DFT results

MS2 predicts that Pr2O3 (P-3m1) has a largest local spin magnetic moment μ$_{spin}$ of 1.886 μB.
LDA predicts that Ag$_{2}$FeNi$_{3}$O$_{8}$ (R$\bar{3}$m, rhombohedral) has an electronic DOS in a window of about ±0.4 eV centered on the Fermi energy of 0.528 states/eV per atom, a spin polarisation near the Fermi level of -33.28 % and a largest local spin magnetic moment μ$_{spin}$ of 1.040 μB.
PBE gives Ga8P5As3 (Pm) (+1.5% biaxial strain in the (100) plane, other dimensions held) a strain-induced change in total energy of 4.928 meV per atom and an avg. in-plane stress (+ = tension) of 2.458 GPa.
PBE+D4 predicts that Ga2BP3 (Imm2) (at 20 GPa) has a directionally averaged hole effective mass (harmonic mean) of 0.253 mₑ.
PBEsol predicts that MgZn$_{3}$Se$_{4}$ (Cm, monoclinic) has a crystallographic density D$_{x}$ of 4.777 g/cm3, a mean nearest-neighbour distance of 2.454 Å, a unit-cell edge length a of 14.96 Å, a cell length b of 4.029 Å, a cell length c of 6.991 Å and a β (conventional cell) of 117.8 degrees.
PBE predicts that SnP (P6$_{3}$/mmc, hexagonal) (initially NiAs-type) (remark: doubtful) has an electronic DOS in a window of about ±0.2 eV centered on the Fermi energy of 0.242 states/eV per atom and a relative energy vs. the I4mm polymorph of 65.72 meV per atom.
rev-vdW-DF2 predicts that Ge$_{2}$SbS$_{2}$I$_{3}$ (Cmcm, orthorhombic) has a ΔE$_{f}$ of -0.5 eV/atom.
revTPSS predicts that HfCoNiSi2 (I-4m2) has an average volume per atom of 13 A^3/atom.
PBEsol predicts that zinc-blende ZnS (+1.6% equibiaxial strain in (001)) (remark: without LO-TO splitting) has an ω$_{max}$(Γ) of 275 cm⁻¹. In the lab, unstrained ZnS (F-43m) shows a highest zone-centre phonon of 276.9 cm⁻¹ (inelastic neutron scattering at room temperature).
LDA gives AsMn$_{2}$SbO$_{6}$ (R3m, rhombohedral) a computed band gap E$_{g}$ of 0.0 eV.
PBE gives ZnIn$_{2}$Se$_{4}$ (I$\bar{4}$, tetragonal) a wavenumber of the lowest-lying optical phonon at the Brillouin zone centre (negative if imaginary) of 65.29 cm⁻¹.
PBE predicts that Mo$_{2}$CoNiP$_{2}$ (P$\bar{6}$2m, hexagonal) (-1% equibiaxial strain in (0001)) has an average volume per atom of 12 A^3/atom.
PBEsol gives VNbO$_{4}$ (Cmmm, orthorhombic) ([100] axis strained uniaxially by -3%) an average volume per atom of 11 A^3/atom.
PBEsol predicts that nitratine (NaNO$_{3}$) (R$\bar{3}$c, rhombohedral) (remark: doubtful) has a directionally averaged hole effective mass (harmonic mean) of 6.741 mₑ.
rev-vdW-DF2 predicts that Mo$_{3}$VS$_{2}$Te$_{6}$ (Pmm2, orthorhombic) has a unit-cell edge length a of 3.452 Å, a cell length b of 13.80 Å, a cell length c of 5.969 Å, a crystallographic density D$_{x}$ of 6.822 g/cm3, a mean nearest-neighbour distance of 2.603 Å and a minimum first-shell distance around Te of 2.653 Å.
rigid-ion Morse (force field) predicts that cubic BaZrO$_{3}$ (Pm$\bar{3}$m, cubic) ([111] axis strained uniaxially by -2%) has an average volume per atom of 15 A^3/atom. In experiments on unstrained BaZrO3 (Pm-3m), the volume is 14.73 Å³/atom (diffraction).
HSE06@PBE gives K$_{2}$SrH$_{2}$Br$_{2}$ (P4/mmm, tetragonal) (at p = 8 GPa) a computed band gap E$_{g}$ of 3.7 eV.
PBE gives BiFeO$_{3}$ (R3m, rhombohedral) (at p = 2.5 GPa) (remark: doubtful) a largest local spin magnetic moment μ$_{spin}$ of 2.419 μB. As measured, BiFeO3 (perovskite, R3c) at ambient pressure has an ordered moment of 3.7 μB (for Fe, neutron diffraction).
PBEsol predicts that MnCoNiGe (F-43m) (on the lattice of MnRhNiGe) has an electronic DOS in a window of about ±0.2 eV centered on the Fermi energy of 0.932 states/eV per atom, a mean magnitude of the group velocity on the Fermi surface of 2.849 10⁵ m/s, a spin polarisation near the Fermi level of -44.05 % and a largest local spin magnetic moment μ$_{spin}$ of 3.291 μB.
PBE predicts that Ti$_{2}$NbMoSi$_{4}$ (Pmm2, orthorhombic) has an average volume per atom of 15 A^3/atom.
PBE+U predicts that NaCuFeF$_{6}$ (P321, trigonal) has a ΔE$_{f}$ of -2.5 eV/atom.
PBE predicts that LiGaO2 (Pna21) (-0.5% biaxial strain in the (010) plane) has an effective mass of electrons of 0.40 mₑ.
LDA predicts that SbGa$_{4}$AlN$_{6}$ (P3m1, trigonal) (remark: doubtful) has an electronic DOS in a window of about ±0.4 eV centered on the Fermi energy of 0.223 states/eV per atom.
PBE+D3 predicts that AuCuBrI (P3m1, trigonal) has a ΔE$_{f}$ of -0.2 eV/atom.